{"formula": "Pt2HfGe2", "sg": "I4/mmm", "xc": "GGA-PBEsol", "volume per atom [Å³/atom]": 17}
{"formula": "AlTaGe", "sg": "P4/nmm", "xc": "GGA-PBEsol", "remark": "without LO-TO splitting", "top zone-centre optical mode [cm⁻¹]": 357}
{"formula": "ZrV2C", "sg": "Cmcm", "case": "on the lattice of NbV2C", "xc": "r²SCAN", "electron-phonon resistivity at 300 K [uOhm cm]": 29}
{"formula": "CaCdZn2Te4", "sg": "R3m", "xc": "r²SCAN", "harmonic mean of the directional hole effective masses [mₑ]": 0.428}
{"formula": "Pd5In", "sg": "P-62m", "xc": "HISS", "computed band-gap energy [eV]": 0.0}
{"formula": "CaInLaGa", "sg": "F-43m", "xc": "OFR2", "volume per atom [Å³/atom]": 27}
{"formula": "HfZr2MoN4", "sg": "P2/m", "xc": "HSE", "formation enthalpy [eV atom⁻¹]": -1.4}
{"formula": "TiNb2N3", "sg": "P63/mmc", "xc": "GGA-PBEsol", "formation enthalpy [eV atom⁻¹]": -1.5}
{"formula": "LiInSSe", "sg": "I212121", "case": "+1.5% uniaxial strain along [100]", "xc": "GGA-PBEsol", "εs": 9}
{"formula": "AuNi5Sn2", "sg": "I4/mmm", "xc": "MS0", "remark": "doubtful: the average over energy may be far from the value at the Fermi level itself, and can even change the other way", "near-Fermi-level density of states (DOS, window half-width ≈ 0.2 eV) [states/eV per atom]": 0.512}
{"formula": "Fe3Al2Ge", "sg": "P-3m1", "xc": "WC", "formation enthalpy [eV atom⁻¹]": -0.3}
{"formula": "TiVC", "sg": "I41md", "xc": "GGA-PBEsol", "electron-phonon resistivity at 300 K [uOhm cm]": 56}
{"formula": "Cd5Se4Te", "sg": "I4/mmm", "xc": "HSE", "computed band-gap energy [eV]": 0.0, "experiment": "CdSe0.8Te0.2 (alloy, P63mc): band gap = 1.56 eV (film, optical absorption)"}
{"formula": "K2LaTlI6", "sg": "R3", "xc": "GGA-PBEsol", "remark": "without LO-TO splitting", "top zone-centre optical mode [cm⁻¹]": 130}
{"formula": "TaIrRhAl", "sg": "R3m", "xc": "AM05", "remark": "doubtful: it includes the strain energy of another functional's geometry", "formation enthalpy [eV atom⁻¹]": -0.6}
{"formula": "CsVCl6", "sg": "C2/m", "xc": "HSE", "formation enthalpy [eV atom⁻¹]": -1.3}
{"formula": "GaBNSb", "sg": "Pmc21", "xc": "r²SCAN", "near-Fermi-level density of states (DOS, window half-width ≈ 0.2 eV) [states/eV per atom]": 0.202}
{"formula": "CdSbP", "sg": "C2", "case": "+1.5% uniaxial strain along [100]", "xc": "GGA-PBEsol", "volume per atom [Å³/atom]": 26}
{"formula": "M-type LuTaO4", "xc": "r²SCAN", "shortest center-to-vertex distance in the O coordination polyhedron [Å]": 1.862, "longest center-to-vertex distance in the O coordination polyhedron [Å]": 1.941}
{"formula": "Y2Rh3Cu", "sg": "R-3m", "xc": "HSE", "remark": "doubtful: it includes the strain energy of another functional's geometry", "formation enthalpy [eV atom⁻¹]": -0.7}
{"formula": "Ca4Pd", "sg": "Pm-3m", "xc": "LAK", "near-Fermi-level density of states (DOS, window half-width ≈ 0.2 eV) [states/eV per atom]": 0.678}
{"formula": "CdI2-type HfSe2", "case": "(0001) plane strained biaxially by -3.6%, remaining dimensions unchanged", "xc": "HSE06+D3(BJ)", "computed band-gap energy [eV]": 0.5, "experiment": "unstrained HfSe2 (P-3m1): band gap = 1.13 eV"}
{"formula": "NaInSe2", "sg": "C2", "case": "cell parameters taken from NaInS2", "xc": "DFT-LDA", "computed lowest direct bandgap [eV]": 1.052}
{"formula": "BaPt2In2", "sg": "I4/mmm", "case": "under 3 GPa", "xc": "HSE", "wavenumber of the lowest-lying optical phonon at the Brillouin zone centre (negative if imaginary) [cm⁻¹]": 77.56}
{"formula": "Ir3Li", "sg": "P4/mmm", "xc": "SCAN", "Fermi-surface average of vF [10⁵ m/s]": 4.909}
{"formula": "r-BN", "sg": "R3m", "case": "under uniaxial strain of -3% in the [11-20] direction", "xc": "rev-vdW-DF2", "remark": "without LO-TO splitting", "top zone-centre optical mode [cm⁻¹]": 1424, "experiment": "unstrained BN (rhombohedral, ABC stacking, R3m): highest zone-centre phonon = 1366 cm⁻¹ (powder, Raman spectroscopy)"}
{"formula": "HfIrCu", "sg": "Cmcm", "case": "-0.8% (010) biaxial strain", "xc": "HSE", "wavenumber of the lowest-lying optical phonon at the Brillouin zone centre (negative if imaginary) [cm⁻¹]": 83.46}
{"formula": "Cs2MgSnTe4", "sg": "I-42m", "xc": "GGA-PBEsol", "volume per atom [Å³/atom]": 38}
{"formula": "Ta3Te", "sg": "Pm-3n", "xc": "r²SCAN-L", "volume per atom [Å³/atom]": 19}
{"formula": "CsSrH2F", "sg": "P4/mmm", "case": "under 1 GPa", "xc": "r²SCAN+D3(BJ)-ATM", "εs": 13}
{"formula": "V4N2PAs", "sg": "P-6m2", "xc": "DFT-LDA", "near-Fermi-level density of states (DOS, window half-width ≈ 0.2 eV) [states/eV per atom]": 0.658}
{"formula": "Al2NP", "sg": "Pmc21", "case": "(010) plane strained biaxially by -3%, remaining dimensions unchanged", "xc": "HSE", "computed lowest direct bandgap [eV]": 1.492}